{"formula": "MgCdZn2S4", "sg": "Cm", "xc": "HSE06", "calculated Eg^dir [eV]": 3.148}
{"formula": "InGa2Al3As2P4", "sg": "Cm", "xc": "PBEsol", "volumetric mass density [g/cm³]": 3.846, "nearest-neighbor distance averaged over all atoms [Å]": 2.390, "lattice parameter a [Å]": 14.69, "length of lattice vector b [Å]": 3.950, "c-axis length [Å]": 9.414, "angle β between the conventional lattice vectors a and c [degrees]": 105.7}
{"formula": "SnS2", "case": "neutral S vacancy in a sheet, 36-atom cell", "xc": "r2SCAN", "calculated largest energy gap near the Fermi level [eV]": 0.890, "calculated occupied-unoccupied gap [eV]": 0.890}
{"formula": "B3 AlP", "case": "neutral P antisite on the Al site, 54-atom cell, P-rich", "xc": "PBEsol", "remark": "doubtful", "energy of formation [eV]": 1.58}
{"formula": "Ga2AlSb3", "sg": "I-4m2", "case": "(100) surface, 6.6 Å film", "xc": "PBE", "ionization energy [eV]": 4.73}
{"formula": "D019 WCo3", "case": "(0001)-oriented surface, 4.1 Å film", "xc": "PBE", "magnetization M [μB per atom]": 0.48}
{"formula": "tetragonal NbW2", "sg": "I4/mmm, #139", "xc": "PET-OMat-S (machine-learned potential)", "mean atomic volume [A^3/atom]": 16.8}
{"formula": "Rb2S", "case": "(111) film, about 9 Å thick, with Na for the outermost Rb", "xc": "PBE", "electron affinity χ [eV]": 2.50}
{"formula": "rhombohedral MgAl2S2Se2", "sg": "R-3m, #166", "case": "Cu atom occupying a Mg lattice site, under -2.4% of biaxial strain in the (0001) plane (on the ordered crystal's own axes), 1 in 4", "xc": "PBE+D3(BJ)", "remark": "doubtful: the moment doesn't fit the electron count, so bands are partly filled on this k-mesh", "calculated largest energy gap near the Fermi level [eV]": 1.360, "calculated occupied-unoccupied gap [eV]": 0.000}
{"formula": "trigonal InGa2Al3N6", "sg": "P3m1, #156", "case": "neutral Al vacancy (site 2 of 3), 36-atom cell, from the pure elements", "xc": "PBE+D3(BJ)", "remark": "doubtful: it includes the strain energy of another functional's geometry", "energy of formation [eV]": 8.62}
{"formula": "trigonal Te", "sg": "P3_121, #152", "case": "substitutional I impurity, 1 in 27", "xc": "SevenNet-l3i5 (machine-learned potential)", "substitution energy E_sub [eV]": -0.15}
{"formula": "orthorhombic MgHf2O5", "sg": "Cmcm, #63", "case": "(001)-oriented surface, 10.5 Å film", "xc": "PBE", "nearest-neighbor distance averaged over all atoms [Å]": 1.967, "distance between the top and bottom atomic planes of the slab [Å]": 9.425, "minimum distance between any two atoms [Å]": 1.843}
{"formula": "GaAlO3", "sg": "R-3", "case": "(0001) surface, 17.9 Å film", "xc": "PBE+D4", "electron affinity χ [eV]": 3.19}
{"formula": "trigonal InGaN2", "sg": "P3m1, #156", "xc": "GFN1-xTB (tight binding)", "mean atomic volume [A^3/atom]": 15.0}
{"formula": "TaNbN2", "case": "thin (10-10)-oriented layer, about 10 Å thick, with C for the outermost N", "xc": "PBE", "DOS within ~0.2 eV of EF [states/eV per atom]": 0.381}
{"formula": "orthorhombic PbHfS3", "sg": "Pnma, #62", "case": "(010)-oriented surface, 7.6 Å film", "xc": "PBEsol", "remark": "doubtful: it includes the strain energy of another functional's geometry", "specific surface energy [J/m²]": 0.55}
{"formula": "beta1-Cu3Al", "sg": "Fm-3m", "xc": "r2SCAN", "mean atomic volume [A^3/atom]": 12.1}
{"formula": "trigonal MnCo2", "sg": "P-3m1, #164", "xc": "r2SCAN", "remark": "doubtful: it includes the strain energy of another functional's geometry", "ΔEf [eV/atom]": 0.45}
{"formula": "monoclinic Mg3ZnGe4O12", "sg": "C2, #5", "xc": "PBEsol", "average nearest-neighbor distance around Mg (CN = 6) [Å]": 2.098, "average nearest-neighbor distance around Zn (CN = 6) [Å]": 2.102}
{"formula": "CdZnSSe", "sg": "P3m1", "xc": "HSE06@PBE", "calculated largest energy gap near the Fermi level [eV]": 2.305, "calculated occupied-unoccupied gap [eV]": 2.305, "experiment": "Cd0.5Zn0.5S0.5Se0.5 (wurtzite, P63mc): band gap = 2.45 eV (film, 300 K, optical transmission)"}
{"formula": "tetragonal Tl4CdOCl4", "sg": "I4/mmm, #139", "case": "neutral Tl vacancy, 30-atom cell, from the pure elements", "xc": "WC", "remark": "doubtful: it includes the strain energy of another functional's geometry", "energy of formation [eV]": 1.92}
{"formula": "monoclinic TiSn2S4Se2", "sg": "Cm, #8", "case": "free-standing 2D crystal, 2 layers", "xc": "PBE+D3(BJ)", "cleavage energy Ecl [J/m²]": 0.38}
{"formula": "tetragonal NaGaTe2", "sg": "I-42d, #122", "xc": "PET-MAD-S 1.6 (machine-learned potential)", "mean atomic volume [A^3/atom]": 33.8}
{"formula": "CrB-type NiB", "case": "(001)-oriented surface, 10.4 Å film", "xc": "PBEsol", "nearest-neighbor distance averaged over all atoms [Å]": 1.930, "distance between the top and bottom atomic planes of the slab [Å]": 8.826, "minimum distance between any two atoms [Å]": 1.787}